DFT results

formula; space group; case; method; remark; result; experiment
SrPt2As2; P21/c; (010) surface, 4.5 Å film; PET-OMAD-S (machine-learned potential); -; surface energy σ 0.62 J m⁻²; -
LiFe₃C (lithium iron carbide); Pm-3m; -; r2SCAN meta-GGA; -; calculated VBM–CBM gap 0.00 eV; -
Ba-Cu-Zn compound Ba₂CuZn; P6₃/mmc; substitutional Cd on the Cu site (CdCu), site fraction 1/8; GAM; doubtful: it includes the strain energy of another functional's geometry; energy of substitution -0.06 eV; -
NbWS2Se2; P3m1; -; DFT-LDA; -; mean density of states in a window of roughly ±0.4 eV centred on EF 0.391 states/eV per atom; -
PtNiCu2; I-4m2; -; PET-OMat-S (machine-learned potential); -; heat of formation -0.08 eV atom⁻¹; -
B2 ruthenium aluminide; -; -; rev-vdW-DF2; -; mean density of states in a window of roughly ±0.4 eV centred on EF 0.767 states/eV per atom; -
4H-tin(IV) sulfide; -; substitutional Y on the Sn site (YSn), site fraction 1/8; r²SCAN+rVV10; -; energy of substitution -2.53 eV; -
(010)-oriented silver aluminium sulfide surface; Pna2₁; 15.7 Å thick layer; HSE06 hybrid DFT; -; calculated minimum direct band gap 3.233 eV; bulk AgAlS2 (I-42d): band gap 3.13 eV (single crystal, room-temperature gap)
Sc3Hf5P8; R-3m; Cl substituting for P (next to 4 Hf and 2 Sc), 12.5% Cl; PBEsol+SOC; -; mean density of states in a window of roughly ±0.4 eV centred on EF 0.334 states/eV per atom; -
Nb-Ru-Cu compound Nb₃Ru₄Cu; I4/mmm; (100) slab, 4.4 Å thick layer; HISS; doubtful; mean density of states in a window of roughly ±0.2 eV centred on EF 0.357 states/eV per atom; -
RbLiSe (rubidium lithium selenide); P4/nmm; (100) slab, 16.0 Å thick layer; SCAN; -; ionization energy 4.12 eV; -
Rh-Ni compound Rh₂Ni₃; -; (001) slab, approximately 13 Å thick, {110} in cubic notation, with cobalt replacing the outermost nickel; PBEsol+DMFT; -; "maximum PM-phase persistent d-shell moment 1.446 μ_B; maximum equal-time d-shell moment 1.860 μ_B; ratio of the quasiparticle effective mass to the band mass 2.512"; -
rhombohedral yttrium oxychloride; -; substitutional S on the Cl site (SCl), site fraction 1/8; rVV10; doubtful: differences from other cells or methods may come from unequal k-meshes, smearings or other settings; maximum site-projected spin moment 0.666 μ_B; -
Zr₃SnN (zirconium tin nitride); Cmcm; -; DFT-LDA; -; mean density of states in a window of roughly ±0.2 eV centred on EF 0.460 states/eV per atom; -
Ti₂IrGe₂ (titanium iridium germanide); C2/m; substitutional Zn on the Ge site (ZnGe) (4-fold site), site fraction 1/12; DFT (PBEsol); -; energy of substitution 0.58 eV; -
BaAgInP₂ (barium silver indium phosphide); C2/m; (110) slab, 8.1 Å thick layer; HSE06 hybrid DFT; -; surface energy σ 0.52 J m⁻²; -